First-principles data

Sn2GeO2 [I-4m2] | PBE+D3(BJ) | density: 5.778 g/cm³ | mean distance to the nearest neighbour: 2.187 Å | lattice constant a: 3.718 Å | lattice constant c: 14.22 Å | mean distance from the Ge site to its 4 nearest neighbours: 2.710 Å
calcium manganese arsenide (CaMn2As2) [P-3m1], (0001) in-plane biaxial strain of -1% | rSCAN | magnetic moment: 0.00 μB per atom
NbP [I41md], +1% biaxial strain in the (100) plane | PET-MAD-S 1.6 (machine-learned potential) (remark: without LO-TO splitting) | highest zone-center phonon: 353 cm⁻¹; vs experiment: unstrained NbP (I41md): highest zone-centre phonon = 391 cm⁻¹ (single crystal, Raman at room temperature)
gallium antimonide [R-3m] | CHGNet 0.3.0 (machine-learned potential) | elastic constant C11: 56.35 GPa | elastic constant C12: 36.76 GPa | elastic constant C13: 38.09 GPa | elastic constant C33: 63.97 GPa | elastic constant C44: -6.98 GPa
cobalt nickel silicide (CoNi3Si8) [Cmmm], uniaxial ε_[001] = +3%, ε⊥ = 0 | PBE | mean distance to the nearest neighbour: 2.339 Å | shortest distance from Si to its first shell of neighbours: 2.319 Å | longest distance from Si to its first shell of neighbours: 2.752 Å
SnGe2C [P-6m2] | PW91 | elastic constant C44: 42.75 GPa
ordered Hf0.5Zr0.5TiMoN3 [Pm], (001) in-plane biaxial strain of -2% | r2SCAN | volume: 10.3 Å³ per atom
V6FeAu [Pm-3] | SCAN | density of states within about 0.2 eV of the Fermi level: 0.949 states/eV per atom
titanium tantalum niobium nitride (TiTaNb2N4) [P3m1], (0001) in-plane biaxial strain of +3% | r2SCAN | strain normal to the (0001) plane: -1.360 %
ordered Cd0.5Mg0.5S0.5Se0.5 [P3m1] | revTPSS | volume: 26.1 Å³ per atom
hafnium zirconium chromium nitride (HfZrCrN3) [I4mm], in the HfZrTiN3 lattice | PBEsol | magnetic moment: 0.42 μB per atom
Fe-Co-Pd compound Fe7Co4Pd3 [P4/mmm] | r2SCAN | magnetic moment: 2.12 μB per atom
rubidium auride [Pm-3m], in the CsAu lattice | r2SCAN | Poisson's ratio (Hill average): 0.192 | longitudinal speed of sound in a polycrystal: 1.643 km/s | transverse speed of sound in a polycrystal: 1.014 km/s | elastic Debye temperature: 98.07 K
cesium gold sulfide (CsAu3S2) [P-3m1] | MACE-MPA-0 (machine-learned potential) | formation energy: -0.51 eV per atom
ordered In0.5Al0.5P0.75As0.25 [Pmm2] | PBE | calculated band gap: 1.33 eV
Co-Cu compound CoCu2 [Fm-3m] | r2SCAN | density of states within about 0.2 eV of the Fermi level: 0.407 states/eV per atom | mean Fermi velocity: 7.017 10⁵ m/s | spin polarisation near the Fermi level: -24.31 % | largest spin moment on one atom: 1.919 μB
cesium gallium fluoride (CsGaF4) [I-4m2] | revPBE | calculated band gap: 5.41 eV
Ni-Ag-Cu-In compound Ni2AgCuIn2 [Amm2] | MACE-MPA-0 (machine-learned potential) | shear modulus (Hill average): 26.34 GPa | Young's modulus (Hill average): 71.56 GPa
ordered In1.5Al0.5O3 [Cm] | PBE (remark: doubtful) | hole mass (harmonic mean over directions): 1.984 m_e
ZrTaSiGe [Pmm2], under 4 GPa pressure | AM05 | density of states within about 0.2 eV of the Fermi level: 0.436 states/eV per atom
ordered PbHf0.5Zr0.5O3 [P4mm], (100) in-plane biaxial strain of +2% | HSE06@PBE | calculated smallest direct gap: 3.798 eV
hexagonal lanthana [P-3m1] | GW (G0W0@PBE) | calculated band gap: 5.15 eV; vs experiment: band gap = 6.0 eV
ordered BiSbS0.5Te2.5 [C2/m] | MACE-MPA-0+D3(BJ) (machine-learned potential) | shear modulus (Hill average): 17.59 GPa | Young's modulus (Hill average): 45.04 GPa | Poisson's ratio (Hill average): 0.280 | longitudinal speed of sound in a polycrystal: 2.869 km/s | transverse speed of sound in a polycrystal: 1.585 km/s | elastic Debye temperature: 166.4 K
Cs2CuBiF6 [P4/mmm] | PBEsol | formation energy: -2.19 eV per atom
lithium carbide (LiC) [Immm] | PBE | longest distance from C to its first shell of neighbours: 1.258 Å
L10 NiFe [P4/mmm] | EAM (force field) | bulk modulus: 139 GPa
GeSi2N4 [Pm], under 5 GPa pressure | PBEsol | lattice constant a: 7.716 Å | lattice constant b: 2.959 Å | lattice constant c: 7.744 Å | density: 3.997 g/cm³ | mean distance to the nearest neighbour: 1.749 Å | shortest distance from N to its first shell of neighbours: 1.716 Å
strontium titanium molybdenum oxide (Sr2TiMoO6) [I4/m], uniaxial ε_[100] = -4.5%, ε⊥ = 0 | PBE (remark: doubtful) | largest spin moment on one atom: 0.000 μB | energy relative to the unstrained cell: 24.76 meV/atom
gallium(II) sulfide, nanosheet, uniaxially strained in-plane by +1.6%, normal to a shortest lattice vector | r2SCAN | electron affinity: 3.77 eV
yttrium niobium boride (YNbB4) [Pmmm] | PET-OMAD-S (machine-learned potential) | volume: 10.3 Å³ per atom
Co-Pd-Ni compound CoPdNi2 [C2/m] | PBEsol | density of states within about 0.2 eV of the Fermi level: 1.188 states/eV per atom | mean Fermi velocity: 2.667 10⁵ m/s | spin polarisation near the Fermi level: -74.29 % | largest spin moment on one atom: 1.817 μB
loellingite iron diarsenide | r2SCAN | calculated smallest direct gap: 0.686 eV